Formula & Symmetry & System & Functional & Remark & Result & measured \\
\hline
Mg2AuRh & Fm-3m, #225 & cell parameters taken from Mg2AuAg & r²SCAN & - & N(E) within ~0.2 eV of E_F 0.502 states/eV per atom; average electron speed at the Fermi level 6.171 10⁵ m/s; direction-averaged Drude plasma frequency 6.311 eV; orientation-averaged ρλ product 9.348 10⁻¹⁶ Ω m² & - \\
WTaSi2 & P-6m2 & on the lattice of WMoSi2 & GGA-PBEsol & - & N(E) within ~0.2 eV of E_F 0.524 states/eV per atom; average electron speed at the Fermi level 4.759 10⁵ m/s; direction-averaged Drude plasma frequency 5.087 eV; ab-plane unscreened plasma frequency 4.909 eV; Drude plasma frequency for light polarized along c 5.427 eV; orientation-averaged ρλ product 10.23 10⁻¹⁶ Ω m² & - \\
CsPtH2 & Cmcm, #63 & - & OFR2 & doubtful: the k-mesh, or the interpolation on it, may be too coarse & N(E) within ~0.2 eV of E_F 0.097 states/eV per atom & - \\
Sc3MgO & Pm-3m, #221 & cell parameters taken from Sc3ZnO & r²SCAN & - & N(E) within ~0.2 eV of E_F 0.454 states/eV per atom; direction-averaged Drude plasma frequency 3.058 eV; orientation-averaged ρλ product 19.18 10⁻¹⁶ Ω m² & - \\
Heusler NbCo2Al & Fm-3m, #225 & sheared by +4.5% between the [001] and [110] axes & r2SCAN+rVV10 & - & N(E) within ~0.2 eV of E_F 0.214 states/eV per atom; average electron speed at the Fermi level 4.472 10⁵ m/s; spin polarization near the Fermi level 99.94 %; maximum local spin moment 1.185 μB; energy relative to the unstrained structure 11.30 meV/atom; shear component of the stress tensor 6.201 GPa & unstrained NbCo2Al (Fm-3m): ordered moment 0.67 μB (for Co) \\
Nb4VRu & P4/mmm, #123 & - & LDA & - & N(E) within ~0.2 eV of E_F 0.926 states/eV per atom & - \\
Ti3WPd2 & Cmmm & - & LDA & - & N(E) within ~0.2 eV of E_F 0.916 states/eV per atom & - \\
Nb4N2SnS & P-6m2 & - & LDA & - & N(E) within ~0.2 eV of E_F 0.732 states/eV per atom & - \\
Sc2TiSe4 & Cmmm & - & LDA & - & N(E) within ~0.2 eV of E_F 0.709 states/eV per atom & - \\
SrMgAl4 & P6/mmm, #191 & cell parameters taken from SrMgGa4 & r2SCAN+SOC & - & N(E) within ~0.2 eV of E_F 0.433 states/eV per atom & - \\
ZrAl2Si & I4/mmm & - & LDA & - & N(E) within ~0.2 eV of E_F 0.425 states/eV per atom; average electron speed at the Fermi level 5.068 10⁵ m/s; direction-averaged Drude plasma frequency 4.847 eV; ab-plane unscreened plasma frequency 4.482 eV; Drude plasma frequency for light polarized along c 5.505 eV; orientation-averaged ρλ product 12.43 10⁻¹⁶ Ω m² & - \\
gamma′-Fe3PtN & - & - & TPSS & - & N(E) within ~0.2 eV of E_F 0.750 states/eV per atom; spin polarization near the Fermi level -68.05 %; maximum local spin moment 2.575 μB & - \\
YZrAl6 & P-6m2, #187 & - & LDA & - & N(E) within ~0.2 eV of E_F 0.216 states/eV per atom & - \\
Co2AlGe2 & P-3m1, #164 & -2% isotropic strain within the (0001) plane & SCAN & - & N(E) within ~0.2 eV of E_F 0.347 states/eV per atom & - \\
LaPdPt4 & Cmmm, #65 & - & GGA-PBEsol & - & N(E) within ~0.2 eV of E_F 0.752 states/eV per atom; Hill-averaged shear modulus G_H 77.27 GPa; Hill-averaged Young's modulus 204.2 GPa; Poisson's ratio (Voigt–Reuss–Hill average) 0.321; polycrystalline P-wave velocity 4.341 km s⁻¹; polycrystalline transverse sound velocity 2.227 km s⁻¹ & - \\
Pd3Rh & Pm-3m, #221 & - & rev-vdW-DF2 & - & N(E) within ~0.2 eV of E_F 1.877 states/eV per atom & - \\
SrIn2Ag3 & P6/mmm, #191 & - & HSEsol & - & N(E) within ~0.2 eV of E_F 0.425 states/eV per atom & - \\
D03 Fe3Ge & - & - & WC & - & N(E) within ~0.2 eV of E_F 0.862 states/eV per atom; average electron speed at the Fermi level 2.884 10⁵ m/s; spin polarization near the Fermi level -18.01 %; maximum local spin moment 2.568 μB & Fe3Ge (Pm-3m): ordered moment 2.2 μB (for Fe, by magnetisation measurements) \\
W2RuNi & P4/mmm, #123 & - & HSE06 & - & N(E) within ~0.2 eV of E_F 0.399 states/eV per atom; average electron speed at the Fermi level 6.791 10⁵ m/s; Hill-averaged shear modulus G_H 142.5 GPa; Hill-averaged Young's modulus 371.4 GPa; C11 421.3 GPa; C12 314.9 GPa & - \\
Mo2AlRh & I4/mmm & - & LDA & - & N(E) within ~0.2 eV of E_F 0.590 states/eV per atom; average electron speed at the Fermi level 5.500 10⁵ m/s & - \\
Zn3Al2 & I4/mmm, #139 & - & HSE06 & - & N(E) within ~0.2 eV of E_F 0.251 states/eV per atom & - \\
hexagonal close-packed aluminum & - & ε = +1.6% along [0001], all other strain components zero & HISS & doubtful: the k-mesh, or the interpolation on it, may be too coarse & N(E) within ~0.2 eV of E_F 0.363 states/eV per atom & - \\
zirconium monoarsenide & R3m, #160 & - & HSE06 & - & N(E) within ~0.2 eV of E_F 0.170 states/eV per atom; average electron speed at the Fermi level 3.398 10⁵ m/s & - \\
W2Ru5Al & Amm2 & - & GGA-PBEsol & - & N(E) within ~0.2 eV of E_F 0.808 states/eV per atom; Hill-averaged shear modulus G_H 107.0 GPa; Hill-averaged Young's modulus 287.2 GPa; Poisson's ratio (Voigt–Reuss–Hill average) 0.343; polycrystalline P-wave velocity 5.780 km s⁻¹; polycrystalline transverse sound velocity 2.827 km s⁻¹ & - \\
NbTiC2 & Pmmn & on the lattice of ZrTiC2 & HSE06 & - & N(E) within ~0.2 eV of E_F 0.275 states/eV per atom & - \\
ordered SrRu2Si1.5Ge0.5 & Amm2, #38 & - & r²SCAN & - & N(E) within ~0.2 eV of E_F 0.364 states/eV per atom & - \\
Nb2Co3Cu & R-3m & - & r²SCAN & doubtful: the cells may be in different spin or electronic states, so their differences needn't come from the stated change & N(E) within ~0.2 eV of E_F 1.228 states/eV per atom; Hill-averaged shear modulus G_H 109.6 GPa; Hill-averaged Young's modulus 284.8 GPa; C11 406.3 GPa; C12 149.6 GPa; C13 155.1 GPa & - \\
MoNb2Si2 & P4/mbm, #127 & - & r²SCAN & - & N(E) within ~0.2 eV of E_F 0.555 states/eV per atom & - \\
LiO8 & C2, #5 & - & OFR2 & - & N(E) within ~0.2 eV of E_F 0.296 states/eV per atom & - \\
Ba2LiCu & P4/mmm, #123 & - & rev-vdW-DF2 & - & N(E) within ~0.2 eV of E_F 0.943 states/eV per atom & - \\
Ti2Ru5Ir & Amm2, #38 & - & BEEF-vdW & - & N(E) within ~0.2 eV of E_F 1.176 states/eV per atom & - \\
Ti3HfCN3 & I4mm, #107 & - & r2SCAN+D3(BJ) & - & N(E) within ~0.2 eV of E_F 0.336 states/eV per atom & - \\